formula & symmetry & case & theory & remark & result & observed \\
\hline
Sn$_2$Cu$_3$Li & P$\bar{3}$m1 & - & PET-MAD-S 1.6 (machine-learned potential) & - & lowest zone-center optical phonon frequency (negative if imaginary) 42.58 1/cm & - \\
TiRuC & P-62m & - & PET-MAD-S 1.6 (machine-learned potential) & - & lowest zone-center optical phonon frequency (negative if imaginary) 131.9 1/cm & - \\
NbAs & I4$_1$md & fixed NbP cell & PBE & - & lowest zone-center optical phonon frequency (negative if imaginary) 159.7 1/cm & - \\
SnPBr & P3m1 & on the lattice of SnAsBr & rVV10 & - & lowest zone-center optical phonon frequency (negative if imaginary) 20.97 1/cm & - \\
In2GaAl4P7 & Imm2 & - & MACE-MPA-0 (machine-learned potential) & - & lowest zone-center optical phonon frequency (negative if imaginary) 58.21 1/cm & - \\
B$_2$NAs & P3m1 & - & GFN1-xTB (tight binding) & - & lowest zone-center optical phonon frequency (negative if imaginary) 202.2 1/cm & - \\
anatase TiO$_2$ & I4$_1$/amd & (001) in-plane biaxial strain of -2% & r2SCAN+D3(BJ) & - & lowest zone-center optical phonon frequency (negative if imaginary) 157.2 1/cm; relative permittivity ε$_r$ (electronic contribution, averaged over directions) 5.937; directionally averaged long-wavelength refractive index 2.437; n$_e$ − n$_o$ -0.114 & unstrained TiO2 (anatase, I41/amd): electronic permittivity 6.25 (at 600 nm), refractive index 2.49 (visible), size of the birefringence 0.073 (at 589 nm) \\
LaOI & P4/nmm & - & PBE+D3(BJ) & - & lowest zone-center optical phonon frequency (negative if imaginary) 64.70 1/cm; relative permittivity ε$_r$ (electronic contribution, averaged over directions) 5.024; directionally averaged long-wavelength refractive index 2.241; n$_e$ − n$_o$ -0.126 & - \\
ordered Cd$_{0.5}$Zn$_{0.5}$Te & R3m & - & PET-OMAD-S (machine-learned potential) & - & lowest zone-center optical phonon frequency (negative if imaginary) 36.33 1/cm & - \\
MgCl$_2$ & P4$_2$/mnm & - & r2SCAN & - & lowest zone-center optical phonon frequency (negative if imaginary) 18.30 1/cm; relative permittivity ε$_r$ (electronic contribution, averaged over directions) 2.862 & - \\
2H-SiC & - & - & PBEsol & - & lowest zone-center optical phonon frequency (negative if imaginary) 253.4 1/cm; relative permittivity ε$_r$ (electronic contribution, averaged over directions) 7.156; directionally averaged long-wavelength refractive index 2.675; n$_e$ − n$_o$ 0.070 & electronic permittivity 6.51 (in the basal plane, long-wavelength limit of Cauchy fit to measured indices), refractive index 2.6686 (2H, at 500 nm); SiC (phase not stated): size of the birefringence 0.043 (single crystal, at 589 nm) \\
TaTe2 & P63/mmc & - & PBE+D3(BJ) & - & lowest zone-center optical phonon frequency (negative if imaginary) 27.76 1/cm & - \\
ordered Al$_{0.5}$Ga$_{0.5}$P & P$\bar{4}$m2 & uniaxial strain ε = -2.25% along [110] & LDA & - & lowest zone-center optical phonon frequency (negative if imaginary) 114.8 1/cm & - \\
La$_4$N$_2$Te$_3$ & Pnnm & - & MACE-MPA-0+D3(BJ) (machine-learned potential) & - & lowest zone-center optical phonon frequency (negative if imaginary) 20.48 1/cm & - \\
AgInAsCl & P3m1 & -1% biaxial strain in the (0001) plane & PET-MAD-S 1.6 (machine-learned potential) & - & lowest zone-center optical phonon frequency (negative if imaginary) 23.68 1/cm & - \\
CdZnS2 & P3m1 & +1.5% uniaxial strain along [1-100] & PBE & - & lowest zone-center optical phonon frequency (negative if imaginary) 53.17 1/cm & - \\
alpha-Ta$_2$C & P$\bar{3}$m1 & -1.5% equibiaxial strain in (0001), other strain components zero & PET-MAD-S 1.6 (machine-learned potential) & - & lowest zone-center optical phonon frequency (negative if imaginary) 117.0 1/cm & - \\
Co$_2$PdFe & P4/mmm & - & PET-OMat-S (machine-learned potential) & - & lowest zone-center optical phonon frequency (negative if imaginary) 120.0 1/cm & - \\
PbF2 & Fm-3m & - & LDA & - & lowest zone-center optical phonon frequency (negative if imaginary) 130.1 1/cm; relative permittivity ε$_r$ (electronic contribution, averaged over directions) 3.462; directionally averaged long-wavelength refractive index 1.861; n$_e$ − n$_o$ 0.000 & electronic permittivity 2.9 (fluorite, approximate value), refractive index 1.767 (CaF2 type, at 589 nm) \\
AgTh$_2$ & I4/mcm & fixed Th$_2$In cell & r2SCAN & - & lowest zone-center optical phonon frequency (negative if imaginary) 39.14 1/cm & - \\
ordered Ga$_{0.5}$Al$_{0.5}$N & P3m1 & - & PET-MAD-S 1.6 (machine-learned potential) & - & lowest zone-center optical phonon frequency (negative if imaginary) 190.9 1/cm & - \\
AuMnSb & P4/nmm & - & MACE-MPA-0 (machine-learned potential) & not the ground state & lowest zone-center optical phonon frequency (negative if imaginary) -43.30 1/cm & - \\
YOBiS$_2$ & P4/nmm & - & MACE-MPA-0+D3(BJ) (machine-learned potential) & - & lowest zone-center optical phonon frequency (negative if imaginary) 33.89 1/cm & - \\
TiSi & Cmmm & +4.5% biaxial strain in the (010) plane, other dimensions held & PET-OMat-S (machine-learned potential) & - & lowest zone-center optical phonon frequency (negative if imaginary) 115.5 1/cm & - \\